DFT results

tetragonal Bi2O2S (100) [#139] (film thickness 7.6 Å) was studied in DFT-PBE, where its ionization potential equals 4.91 eV. Within HSE03, rhombohedral ordered In0.6Ga0.2Al0.2P (11-20) [#160] (film thickness 6.1 Å) is found to have an ionization potential of 5.70 eV. Within DFT-PBEsol, hexagonal Li3Bi (10-11) [#194] (film thickness 11.2 Å) is found to have an ionization potential of 3.28 eV. In experiments on Li3Bi (Fm-3m), the ionisation energy is 3.6 eV (photoemissive threshold). Within DFT-PBE, a P substitutional on Se in a sheet of MoSe2 (with 7.14% phosphorus) is found to have an ionization potential of 5.23 eV. β-Y2Si2O7 (110) (film thickness 16.3 Å) was studied in DFT-PBE, where its ionization potential equals 6.31 eV. Within HSE06@PBE, tetragonal SiO2 (100) [#141] (film thickness 3.5 Å) is found to have an ionization potential of 9.44 eV. As measured, SiO2 (amorphous) has an ionisation energy of 9.4 eV. monoclinic ordered NbAs0.5P0.5 (010) [#7] (film thickness 14.3 Å) was studied in DFT-PBE, where its ionization potential equals 4.07 eV. rhombohedral ordered ZnS0.5Se0.5 (11-20) [#160] (film thickness 5.8 Å) was studied in DFT-PBE, where its ionization potential equals 5.76 eV. monoclinic FeTaO4 (001) [#14] (film thickness 5.1 Å) was studied in DFT-r2SCAN (remark: not the ground state), where its ionization potential equals 6.65 eV. Within DFT-PBEsol, a nanosheet of GeTe is found to have an ionization potential of 4.32 eV. Within DFT-PBEsol, orthorhombic CsCuO (100) [#63] (film thickness 5.9 Å) is found to have an ionization potential of 1.98 eV. A nanosheet of hexagonal BN [#187] (2-layer-thick film) was studied in PBE0@PBE (remark: doubtful), where its ionization potential equals 7.06 eV. The neutral S vacancy in a sheet of ordered SnSe0.5S1.5 (simulation box of 36 atoms) was studied in DFT (LDA) (remark: doubtful), where its ionization potential equals 5.83 eV. Within rev-vdW-DF2, a sheet of Mo4Se7S [R3m] (1 layer) (remark: doubtful) is found to have an ionization potential of 5.56 eV. Within HSE06@PBE, sphalerite ZnSe (110) (film thickness 15.9 Å) is found to have an ionization potential of 6.33 eV. In experiments on the (110) surface of ZnSe (F-43m), the ionisation energy is 6.82 eV ((110) face, photothreshold). wurtzite CdS (11-20) [#186] (film thickness 12.4 Å) was studied in HSE06@PBE, where its ionization potential equals 6.73 eV. Experimentally, CdS (P63mc) has an ionisation energy of 7.26 eV (photoemission). A nanosheet of monoclinic ordered MoSe1.5Te0.5 [#8] (thickness 1 layer) was studied in HSE06@PBE (remark: doubtful), where its ionization potential equals 5.04 eV. rock salt LiF (001) (film thickness 5.9 Å) was studied in MS2, where its ionization potential equals 7.86 eV. In the lab, LiF (Fm-3m) shows an ionisation energy of 12.3 eV (approximate; called work function, vacuum level to valence band top). tetragonal BaCdPF (100) [#129] (film thickness 8.6 Å) was studied in HSE06@PBE, where its ionization potential equals 4.11 eV. The (010) surface of Cd3HgS2Se2 [Cm] (6.5 Å film) was studied in DFT-PBE, where its ionization potential equals 5.81 eV. Within DFT-PBE, cubic Si (110) [#206] (slab thickness 9.4 Å, H-passivated) is found to have an ionization potential of 4.53 eV. Within DFT-PBE, LiNbO3-type LiTaO3 (11-20) (film thickness 7.8 Å) is found to have an ionization potential of 7.00 eV. rhombohedral B2NP (11-20) [#160] (film thickness 7.2 Å) was studied in DFT (LDA), where its ionization potential equals 5.19 eV. Within PBEsol+D3(BJ), a nanosheet of monoclinic ordered InSe0.75S0.25 [#8] (thickness 1 layer) (remark: doubtful) is found to have an ionization potential of 6.15 eV.